formula  space group  system  functional  remark  result  observed
monoclinic dibarium titanate  -  -  SevenNet-l3i5 (machine-learned potential)  -  formation energy from the elements -3.02 eV atom⁻¹  formation enthalpy = -2243 kJ/mol
CaMgScIn  F-43m  -  HISS  -  density of states within about 0.4 eV of the Fermi energy 0.452 states/eV per atom  -
monoclinic W₂Ta₆SeSTe₁₄  Pm, No. 6  -  r²SCAN+rVV10  -  crystal density 8.864 g/cc; mean NN distance 2.726 Å; c-axis lattice parameter 27.86 Å; lattice parameter β (conventional cell) 94.55 degrees; average distance from Se to its 3 nearest neighbors 2.616 Å; average distance from S to its 3 nearest neighbors 2.483 Å  -
(010)-oriented orthorhombic Zr$_6$C$_2$O surface  Pnnm  8.5 Å film  r²SCAN  -  mean NN distance 2.235 Å; slab thickness between the outermost nuclei 7.194 Å; minimum atomic pair distance r$_{min}$ 2.157 Å  -
tetragonal TiAgAl$_2$ intermetallic  I$\bar{4}$m2  Ag$_{Al}$[0] (site 1 of 2), 36-atom cell  PBEsol  -  density of states within about 0.4 eV of the Fermi energy 0.812 states/eV per atom  -
(100)-oriented tetragonal Ag$_2$KSbSe$_4$ surface  I$\bar{4}$2m  10.5 Å film  PBEsol  -  E$_{vac}$ − E$_{CBM}$ 4.23 eV  -
YSi2  P6/mmm  Na substituting for Si, 6.25% Na  AM05  doubtful  density of states within about 0.4 eV of the Fermi energy 0.484 states/eV per atom  -
trigonal ZrRh$_3$Zn$_2$ intermetallic  P$\bar{3}$m1  -  HSE06  -  theoretical band-gap energy 0.00 eV  -
cubic Al$_2$Sc$_6$CN  Fm$\bar{3}$m  V$_{Al}$[0], 40-atom cell  HSE03  -  density of states within about 0.4 eV of the Fermi energy 0.506 states/eV per atom  -
hexagonal scandium niobium boride Sc$_2$NbB$_6$  P6/mmm  -  HSE06  -  V/N 9.5 A^3/atom  -
tetragonal La$_2$ZrPd$_9$ intermetallic  P4/mmm  V$_{Pd}$[0] (site 4 of 4), 24-atom cell, from the pure elements  PET-MAD-S 1.6 (machine-learned potential)  -  energy of formation 1.84 eV  -
La3Au3As2PH3  R3  -  PET-OMat-S+D3(BJ) (machine-learned potential)  -  bulk modulus B$_0$ 88 GPa  -
monoclinic scandium gallium aluminum nitride ScGa$_2$AlN$_4$  Pm  -  PBEsol  -  average distance from Ga to its 4 nearest neighbors 1.960 Å  -
(100)-oriented orthorhombic rubidium silver chloride RbAg$_2$Cl$_3$ surface  Immm  8.5 Å film  MACE-MPA-0+D3(BJ) (machine-learned potential)  -  E$_{surf}$ 0.37 J/m^2  -
titanium rhodium arsenide TiRhAs  -  slab model of the (110) surface, about 8 Å thick (on the ordered crystal's own axes)  LDA  -  E$_{vac}$ − E$_{VBM}$ 4.49 eV  -
orthorhombic cadmium manganese mercury telluride Cd$_2$MnHgTe$_4$  Pmm2  Bi$_{Mn}$, 1 in 4  PBEsol  doubtful: the moment doesn't fit the electron count, so bands are partly filled on this k-mesh  theoretical largest gap near E$_F$ 0.363 eV; theoretical gap between the highest occupied and lowest unoccupied levels 0.000 eV  -
Ag2MnSnS4  I-4  Sb substituting for Sn, 1 in 4  PBEsol  doubtful  substitution energy E$_{sub}$ 1.19 eV  -
tetragonal Al$_2$CaPo$_4$  I422  -  HSE06  -  a 8.354 Å; c-axis lattice parameter 6.860 Å; crystal density 6.452 g/cc; mean NN distance 2.841 Å; average distance from Ca to its 8 nearest neighbors 3.515 Å  -
monoclinic MoWS$_2$Te$_2$  P2$_1$/m  Sb$_{Mo}$, 1 in 4  SCAN  doubtful: it includes the strain energy of another functional's geometry  substitution energy E$_{sub}$ 3.90 eV  -
Ba2V3O9  P21  -  HSE06  doubtful  theoretical largest gap near E$_F$ 2.884 eV  -
monoclinic GeAs$_2$Te$_4$  C2/m  -  BEEF-vdW  -  V/N 29.6 A^3/atom  -
tetragonal Nb$_4$RhPt$_3$ intermetallic  P4/mmm  (110) slab, 9.9 Å film  r²SCAN  -  density of states within about 0.2 eV of the Fermi energy 0.870 states/eV per atom  -
monoclinic yttrium scandium oxide Y$_2$Sc$_4$O$_9$  Cm  -  LDA  -  theoretical largest gap near E$_F$ 3.524 eV; theoretical gap between the highest occupied and lowest unoccupied levels 3.524 eV  -
Ag2CdO4  C2/c  Hg substituting for Cd, 1 in 4  PBEsol  doubtful: it relaxed to a cell whose proportions differ from the given one's by over 8%  theoretical largest gap near E$_F$ 0.765 eV; theoretical gap between the highest occupied and lowest unoccupied levels 0.765 eV  -